Simulation summary

We ran PET-MAD-S 1.6 (machine-learned potential) on the Mo-Al-Sn compound Mo₆AlSn [Pm3̄] and found that its volume is 15.9 Å3/atom.

When Mg₂Zn₃S₄Se [R3m] ((0001)-plane biaxial strain: +4.5%) is calculated with PET-MAD-S 1.6 (machine-learned potential), the volume is 22.7 Å3/atom.

When strontium hafnium oxide [P4/mbm] is calculated with MACE-MPA-0 (machine-learned potential), the volume is 14.0 Å3/atom.

When Mg₃PSb [P3m1] (pressurized to 2 GPa) is calculated with RPBE, the volume is 23.1 Å3/atom.

We ran GGA-PBEsol on the rhenium molybdenum oxide Re₂MoO₉ [Cmmm] (pressurized to 9 GPa) and found that its volume is 14.1 Å3/atom.

We ran SevenNet-0 (machine-learned potential) on the yttrium scandium aluminum nitride YSc₂AlN₄ [I4/mmm] (pressurized to 6 GPa) and found that its volume is 11.5 Å3/atom.

We ran GGA-PBEsol on the W-Pt compound WPt [P4/mmm] and found that its volume is 15.1 Å3/atom.

When the sodium silver oxide NaAgO [I4/mmm] ([001] axis strained uniaxially by -1%) is calculated with GGA-PBE, the volume is 17.7 Å3/atom. Experimentally, unstrained NaAgO (I4/mmm) has a volume of 17.43 Å³/atom (diffraction).

When AIS [Aem2] is calculated with GGA-PBE (remark: doubtful: it relaxed to a cell whose proportions differ from the given one's by over 8%), the volume is 25.4 Å3/atom. When AgInS2 (R-3m) is measured, the volume is 19.76 Å³/atom (diffraction).

When CaCdAsBr [P-6m2] is calculated with LDA, the volume is 28.5 Å3/atom.

When the hafnium tin sulfide HfSnS₄ [Cm] is calculated with r²SCAN, the volume is 25.8 Å3/atom.

When the niobium aluminum nitride NbAlN₂ [P3m1] is calculated with GGA-PBE, the volume is 12.1 Å3/atom.